- BaCuSe2 [P4/nmm]: rev-vdW-DF2 volume per atom 26.2 Å^3/atom
- BaO₆Br₂ [#15]: r2SCAN+rVV10 volume per atom 17.2 Å^3/atom; vs measured: volume = 17.99 Å³/atom (diffraction)
- Nb₆Ta₂Ti [#12]: r2SCAN volume per atom 17.9 Å^3/atom
- Zn₄Pt₄RhIr₃Sc₄ [#215]: PBEsol volume per atom 14.9 Å^3/atom
- TaSe2 [C2/m]: HSE06+D3(BJ) volume per atom 20.4 Å^3/atom; vs measured: TaSe2 (P63/mmc): volume = 21.75 Å³/atom (diffraction)
- HgZn₃Cd₂S₅Te [#1]: HSE06 volume per atom 24.0 Å^3/atom
- AlPt₂Hf₂Sb [#122]: MACE-MPA-0+D3(BJ) (machine-learned potential) volume per atom 20.3 Å^3/atom
- CoTeI [#59]: r2SCAN+rVV10 volume per atom 26.3 Å^3/atom